Task: estimate the HSE06 result for Zr2PtSi2 [Immm].
Answer: density of states within about 0.2 eV of the Fermi level 0.401 states/eV per atom

Task: estimate the PBEsol result for LuPdAl [Pnma] (-1.5% uniaxial strain along [001]).
Answer: calculated band gap 0.00 eV

Task: estimate the r2SCAN result for cubic ZnPtCoTi [F4̄3m] (remark: not the ground state).
Answer: density 11.09 g/cm³, mean distance to the nearest neighbour 2.614 Å, lattice constant a 6.037 Å and mean distance from the Pt site to its 8 nearest neighbours 2.614 Å

Task: estimate the HSE06 result for La6CoSn2 [P-62m] (+0.75% biaxial strain in the (0001) plane).
Answer: density of states within about 0.2 eV of the Fermi level 1.013 states/eV per atom, energy relative to the unstrained cell 0.769 meV/atom and mean in-plane stress, positive in tension 0.570 GPa

Q: What does GFN1-xTB (tight binding) give for cubic Ru₁₂Mo [Im3̄]?
A: The volume is 15.4 Å³/atom.

Task: estimate the WC result for hexagonal AlCoTi [P6̄2m] (remark: doubtful: it includes the strain energy of another functional's geometry).
Answer: formation energy -0.53 eV/atom

Q: What does r2SCAN give for tetragonal Ca₂K₃F₇ [I4/mmm]?
A: The median energy of the optical transitions is 15.59 eV.

Task: estimate the SevenNet-l3i5 (machine-learned potential) result for cubic USb (uranium antimonide) [Pm3̄m].
Answer: formation energy -0.20 eV/atom
Measurements on USb (Fm-3m) find a formation enthalpy of -138.5 kJ/mol (298.15 K, direct reaction calorimetry).

Task: estimate the PET-MAD-S 1.6+D3(BJ) (machine-learned potential) result for wurtzite zinc selenide (-0.75% axial strain in the [11̄00] direction).
Answer: energy relative to the unstrained cell 0.296 meV/atom and uniaxial stress, positive in tension -0.582 GPa

Q: What does PBEsol give for tetragonal CoNi₄La₂Si₃ [P4̄m2] (strained +3.6% in shear between [100] and [001])?
A: The density of states within about 0.2 eV of the Fermi level is 0.906 states/eV per atom, the spin polarisation near the Fermi level is -22.93 %, the largest spin moment on one atom is 1.565 μB, the energy relative to the unstrained cell is 4.319 meV/atom and the shear stress is 2.452 GPa.

Task: estimate the rev-vdW-DF2 result for monoclinic SnTiSSe₃ [Cm].
Answer: volume 23.5 Å³/atom

Task: estimate the r2SCAN result for tetragonal Rh₈Ru [I4/mmm] ((001) plane strained biaxially by +2%).
Answer: density of states within about 0.2 eV of the Fermi level 1.115 states/eV per atom and mean in-plane stress, positive in tension 8.669 GPa

Q: What does HSE06+D3 give for trigonal AlGa₇Te₂Se₆ [P3m1] (2 GPa)?
A: The lattice constant a is 3.794 Å, the lattice constant c is 31.62 Å, the density is 5.242 g/cm³, the mean distance to the nearest neighbour is 2.461 Å, the shortest distance from Se to its first shell of neighbours is 2.446 Å and the longest distance from Se to its first shell of neighbours is 2.465 Å.

Q: What does LDA give for monoclinic Ga₆N₂P₃Sb [Pm]?
A: The volume is 17.7 Å³/atom.

Task: estimate the PBEsol result for rhombohedral VCr₂CdO₆ [R3] (+2% axial strain in the [112̄0] direction).
Answer: calculated band gap 0.00 eV

Task: estimate the r2SCAN result for MoRh3Al2 [P4/mmm].
Answer: lattice constant a 2.868 Å, lattice constant c 9.938 Å, density 9.318 g/cm³, mean distance to the nearest neighbour 2.585 Å, shortest distance from Mo to its first shell of neighbours 2.756 Å and longest distance from Mo to its first shell of neighbours 2.868 Å

Q: What does r2SCAN give for rhombohedral InB₂Al₄N₇ [R3m]?
A: The mean electron effective mass is 0.63 m_e.

Task: estimate the MACE-MPA-0 (machine-learned potential) result for monoclinic Sn₂TiWSe₈ [C2/m] (under biaxial strain of +1% in the (001) plane, other dimensions fixed).
Answer: energy relative to the unstrained cell 0.969 meV/atom and mean in-plane stress, positive in tension 0.583 GPa

Q: What does r2SCAN+D3(BJ)-ATM give for monoclinic C₂H₆Cd [P2₁/c] (1 GPa) (remark: doubtful)?
A: The mean electron effective mass is 0.77 m_e.

Task: estimate the MACE-MPA-0 (machine-learned potential) result for hexagonal Pb₃CdZr₅ [P6₃/mcm] ((0001) plane strained biaxially by +0.5%).
Answer: volume 23.3 Å³/atom

Task: estimate the BEEF-vdW result for triclinic AlBrI₂ [P1̄] (2 GPa).
Answer: volume 36.6 Å³/atom

Q: What does PBEsol+DMFT give for cubic CoTa [Pm3̄m] ((001) plane strained biaxially by -3%) (remark: not the ground state)?
A: The calculated band gap is 0.00 eV.

Task: estimate the PET-MAD-S 1.6 (machine-learned potential) result for hexagonal ZrO [P-62m] (+0.5% biaxial strain in the (0001) plane).
Answer: volume 13.1 Å³/atom
In the lab, unstrained ZrO (Fm-3m) shows a volume of 12.33 Å³/atom (diffraction).

Task: estimate the WC result for cubic CoIrScGe [F4̄3m] (remark: doubtful: it includes the strain energy of another functional's geometry).
Answer: formation energy -0.55 eV/atom

Task: estimate the MS-B86bl result for trigonal Ni₃Sr₂ [P3̄m1].
Answer: density of states within about 0.2 eV of the Fermi level 0.840 states/eV per atom

Task: estimate the PBEsol result for tetragonal Zn₃Hf₂Zr [P4/mmm] (lattice parameters set to ZrTi₂Zn₃ values).
Answer: density of states within about 0.2 eV of the Fermi level 0.212 states/eV per atom

Task: estimate the r2SCAN result for cubic ZnO₂ (zinc peroxide) [Pa3̄] (+3% strain along the [111] axis, no transverse cell relaxation).
Answer: energy relative to the unstrained cell 6.626 meV/atom and uniaxial stress, positive in tension 7.384 GPa

Q: What does TM give for tetragonal Ru₃WNbV [P4mm]?
A: The volume is 14.6 Å³/atom.

Task: estimate the MS1 result for rhombohedral In₅NAs₂Sb₂ [R3m].
Answer: formation energy 0.06 eV/atom

Q: What does r2SCAN give for orthorhombic BiTa₅ [Cmmm]?
A: The formation energy is 0.15 eV/atom.

Q: What does HSE06 give for orthorhombic AuRhTa₁₂Sb₂ [Pmm2] ((001) plane strained biaxially by -0.8%)?
A: The density of states within about 0.4 eV of the Fermi level is 0.574 states/eV per atom, the energy relative to the unstrained cell is 3.360 meV/atom and the mean in-plane stress, positive in tension is -3.890 GPa.

Task: estimate the r2SCAN result for rhombohedral MoLu₃O [R3̄c].
Answer: calculated band gap 0.00 eV